Computed values

| formula | symmetry | case | method | remark | result | lab value |
|---|---|---|---|---|---|---|
| cubic Ga₂Zn | Fm-3m | - | r2SCAN+rVV10 | doubtful | near-Fermi-level density of states (DOS, window half-width ≈ 0.2 eV) 0.318 states/eV per atom; Fermi velocity averaged over the Fermi surface 13.37 10⁵ m/s | - |
| Sn3Ge2Si7 | Cm | - | r²SCAN | - | volume per atom 24 Å^3/atom | - |
| MoSi2-type AlAu₂ | I4/mmm | -1% biaxial strain in the (001) plane | GGA-PBEsol | - | near-Fermi-level density of states (DOS, window half-width ≈ 0.2 eV) 0.231 states/eV per atom; Fermi velocity averaged over the Fermi surface 11.65 10⁵ m/s; energy difference ΔE with respect to the unstrained lattice 1.638 meV atom⁻¹; mean biaxial stress (tension positive) -1.589 GPa | - |
| WGe5C6 | C222 | at 12 GPa | HSE | - | near-Fermi-level density of states (DOS, window half-width ≈ 0.4 eV) 0.263 states/eV per atom | - |
| tetragonal CdKRbO₂ | I4mm | - | PET-MAD-S 1.6 (machine-learned potential) | - | bulk modulus B_0 32 GPa | - |
| rhombohedral GeSi₇C₂ | R3m | - | r²SCAN | - | lowest Γ-point phonon frequency excluding acoustic modes (imaginary reported as negative) 85.85 cm⁻¹ | - |
| trigonal ZnS | P3m1 | +1% biaxial strain in the (11-20) plane | GGA-PBEsol | - | volume per atom 19 Å^3/atom | unstrained ZnS (8-layer polytype, P63mc): volume = 19.71 Å³/atom (diffraction) |
| tetragonal AuPt₂Sc₃ | P4/mmm | - | r²SCAN | - | E_form -1.2 eV atom⁻¹ | - |
| tetragonal NiCoIr₁₀ | I4/mmm | - | PBEsol+SOC | - | magnetization M 0.2 μB/atom | - |
| orthorhombic VAl₃O₄Cl₄ | Fmm2 | - | rVV10 | - | magnetization M 0.2 μB/atom | - |
| monoclinic YInLi₂Se₄ | P2/m | - | GGA-PBEsol | without LO-TO splitting | ω_max(Γ) 277 cm⁻¹ | - |
| trigonal SnSrSO₆ | P312 | - | GGA-PBEsol | - | calculated minimum direct energy gap 3.016 eV | - |
| monoclinic GaIn₃TeSeS₂ | Cm | - | r2SCAN+D3(BJ) | - | volume per atom 29 Å^3/atom | - |
| HfNb5Pd2 | Immm | +2% biaxial strain in the (100) plane | r²SCAN | - | calculated band gap E_g 0.0 eV | - |
| YAgSeS | Cm | - | WC | doubtful: it includes the strain energy of another functional's geometry | E_form -1.3 eV atom⁻¹ | - |
| tetragonal In₂Zn₂ScLu₃ | I4mm | - | PET-OMAD-S (machine-learned potential) | - | shear sound speed (polycrystalline) 1.801 km/s; Debye temperature from elastic wave velocities 215.7 K | - |
| tetragonal PbS₂ | I4/mcm | on the lattice of PbSe2 | MACE-MPA-0 (machine-learned potential) | - | lowest Γ-point phonon frequency excluding acoustic modes (imaginary reported as negative) -57.33 cm⁻¹ | - |
| cubic BeS | F-43m | on the lattice of BeSe | r²SCAN | - | static dielectric constant ε_0 9 | - |
| orthorhombic Pd₂Co₃La | Cmmm | - | r²SCAN | - | magnetization M 0.8 μB/atom | - |
| cubic Al₃InSb₄ | P-43m | at 2 GPa | r²SCAN | - | a 6.199 Å; density ρ 4.759 g/cm³; average nearest-neighbor distance 2.671 Å; shortest In nearest-neighbour distance 2.774 Å; longest In bond length in the first coordination shell 2.774 Å; volume change -3.440 % | - |
| trigonal WAlYO₆ | P312 | - | GGA-PBEsol | - | calculated minimum direct energy gap 3.247 eV | - |
| Cu2HgPbS4 | I-42m | - | PET-MAD-S 1.6 (machine-learned potential) | - | volume per atom 22 Å^3/atom | - |
| LiNbO2 | P63/mmc | +1% biaxial strain in the (10-10) plane | r²SCAN | - | calculated band gap E_g 1.7 eV | - |
| tetragonal Cd₅OSe₄ | I-4m2 | - | r²SCAN | - | lowest Γ-point phonon frequency excluding acoustic modes (imaginary reported as negative) 30.53 cm⁻¹ | - |